DFT results

Within r2SCAN+D4, Ca2CdTe3 (P-3m1, No. 164) (remark: without LO-TO splitting) is found to have a highest optical phonon frequency at Γ of 225 cm⁻¹.
Within rVV10, Zr3S4Te2 (P3m1, No. 156) (remark: without LO-TO splitting) is found to have a highest optical phonon frequency at Γ of 309 cm⁻¹.
Within DFT-HSE06, SrW2O6 (C2/m, No. 12) (under biaxial strain of -1% in the (001) plane) (remark: without LO-TO splitting) is found to have a highest optical phonon frequency at Γ of 802 cm⁻¹.
Within DFT-HSE06, Ti2Rh2BiAs (P-4m2, No. 115) (remark: without LO-TO splitting) is found to have a highest optical phonon frequency at Γ of 292 cm⁻¹.
Within PET-OMat-S (machine-learned potential), Sc2RuGa (P4/mmm, No. 123) (pressurized to 1.5 GPa) (remark: without LO-TO splitting) is found to have a highest optical phonon frequency at Γ of 313 cm⁻¹.
Within DFT (LDA), InGe2 (C2/m, No. 12) (remark: without LO-TO splitting) is found to have a highest optical phonon frequency at Γ of 125 cm⁻¹.
Within DFT-PBEsol, AgNi5 (Pmmm, No. 47) (remark: without LO-TO splitting) is found to have a highest optical phonon frequency at Γ of 282 cm⁻¹.
Within vdW-DF3-opt1, gallium(III) arsenide (remark: without LO-TO splitting) is found to have a highest optical phonon frequency at Γ of 262 cm⁻¹. When it is measured, the highest zone-centre phonon is 268.2 cm⁻¹ (far-infrared ellipsometry).
Within DFT (LDA), CaTlO6Br (P312, No. 149) (remark: without LO-TO splitting) is found to have a highest optical phonon frequency at Γ of 622 cm⁻¹.
Sc2InN3 (Immm, No. 71) was studied in DFT-r2SCAN (remark: without LO-TO splitting), where its highest optical phonon frequency at Γ equals 559 cm⁻¹.
TaNiSi (F-43m, No. 216) was studied in MACE-MPA-0 (machine-learned potential) (remark: without LO-TO splitting), where its highest optical phonon frequency at Γ equals 308 cm⁻¹.
Within PET-MAD-S 1.6 (machine-learned potential), BAl4As4Sb (I-4m2) (remark: without LO-TO splitting) is found to have a highest optical phonon frequency at Γ of 563 cm⁻¹.